Computed values

compound	space group	system	lab value	method	result
HfMgS3	Fddd	-	-	DFT (r2SCAN)	shear elastic modulus 42.9 GPa; Young's modulus (Y) 105 GPa
Rb8O3	Pm-3m	-	-	r2SCAN+rVV10	crystal density 3.57 g cm⁻³; energy above the convex hull of competing phases 127 meV atom⁻¹; cohesive energy 2.18 eV per atom; DOS at EF 0.06 per eV per atom
CeB6	Pm-3m	no spin	-	DFT (PBE)	shear elastic modulus 115 GPa; Young's modulus (Y) 283 GPa
dicalcium ferrite	Ima2	-	Ca2Fe2O5 (Pnma): volume 12.38 Å³/atom (diffraction)	DFT (r2SCAN)	atomic volume 12 Å^3/atom
InScLi2Br6	P2_1	-	-	r2SCAN+rVV10	atomic volume 28 Å^3/atom
beryllium difluoride	Fd-3m	-	BeF2 (P6222): volume 12.43 Å³/atom (diffraction)	r2SCAN+rVV10	atomic volume 15 Å^3/atom
Al2RhLi	Fm-3m	-	-	DFT (PBE)	crystal density 4.95 g cm⁻³; energy above the convex hull of competing phases -61 meV atom⁻¹; cohesive energy 4.25 eV per atom; DOS at EF 0.37 per eV per atom
LuCu6O8Cl	Fm-3m	-	-	DFT (r2SCAN)	total magnetic moment per atom 0.1 μ_B/atom
MnLi3F7	R3m	-	-	r2SCAN+U	ΔHf -2.9 eV per atom
Mg3SbN	Pm-3m	-	-	DFT (r2SCAN)	ΔHf -0.8 eV per atom
IrZrK2O6	Fm-3m	-	-	DFT (r2SCAN)	ΔHf -2.1 eV per atom
Be3Cr2Mg	P6_3/mmc	-	-	DFT (r2SCAN)	maximum local magnetic moment 3.25 μB; volume magnetization μ0M 0.00 T; magnitude of the spin polarisation of the Fermi-level density of states 0.0 %; energy by which FM order is favored over the best competing order -893.9 meV per magnetic atom
ZrIrGe	Pnma	-	-	DFT (r2SCAN)	ΔHf -1.0 eV per atom
BrF2	P1	-	-	r2SCAN+rVV10	ΔHf -0.8 eV per atom
Heusler LiNi2Ge	Fm-3m	-	-	DFT (r2SCAN)	bulk elastic modulus 148 GPa
elpasolite ScNaCs2F6	Fm-3m	-	-	DD-r2SCANH with spin-orbit coupling	energy by which the lowest direct gap exceeds the band gap with the DD-r2SCANH functional 0.00 eV
Ba4P2O	Cmce	-	-	r2SCAN+rVV10	crystal density 4.74 g cm⁻³; energy above the convex hull of competing phases -14 meV atom⁻¹; cohesive energy 4.41 eV per atom
EuSiN2	P2_1/c	-	-	DFT (PBE)	bulk elastic modulus 96 GPa
HfNiAu	I4mm	-	-	DFT (r2SCAN)	crystal density 14.88 g cm⁻³; cohesive energy 5.36 eV per atom; DOS at EF 0.34 per eV per atom
CdKBr3	R-3	-	-	r2SCAN+rVV10	atomic volume 33 Å^3/atom
CuLiSbO4	P2/c	-	-	r2SCAN+D4	maximum local magnetic moment 0.65 μB; volume magnetization μ0M 0.00 T; energy by which FM order is favored over the best competing order -10.5 meV per magnetic atom
AlO(OH)	R3m	no spin	AlO(OH) (diaspore, Pnma): density 3.4 g/cm³	r2SCAN+rVV10	crystal density 3.19 g cm⁻³; cohesive energy 5.47 eV per atom
Ni5Ca	P6/mmm	-	-	DFT (PBE)	theoretical bandgap energy 0.0 eV
YTlSe2	R-3m	-	YTlSe2 (monoclinic): density 6.34 g/cm³ (X-ray)	hybrid DFT (HSE06)	theoretical Eg (direct) 2.62 eV; crystal density 6.42 g cm⁻³; energy above the convex hull of competing phases -42 meV atom⁻¹